First-principles data

* ScCuMn2S4 (P4/mmm): GGA-PBEsol density of states within about 0.4 eV of the Fermi energy 0.569 states/eV per atom, spin polarisation of the electronic states near the Fermi level 27.68 %, max. atomic spin moment m_s 1.313 μB
* kagome Sn6Mn6Lu (P6/mmm): GGA-PBEsol density of states within about 0.4 eV of the Fermi energy 0.537 states/eV per atom, spin polarisation of the electronic states near the Fermi level -18.38 %, max. atomic spin moment m_s 2.255 μB [measured: ordered moment = 2.15 μB (for Mn, 2 K, neutron diffraction)]
* ZnSn2O3 (Cmme): rev-vdW-DF2 density of states within about 0.4 eV of the Fermi energy 0.047 states/eV per atom
* TaSiC2 (P3m1), (0001) plane strained biaxially by +3%, remaining dimensions unchanged: GGA-PBEsol density of states within about 0.4 eV of the Fermi energy 0.296 states/eV per atom, strain energy per atom 29.69 meV atom⁻¹, ⟨σ_∥⟩ (tension positive) 13.00 GPa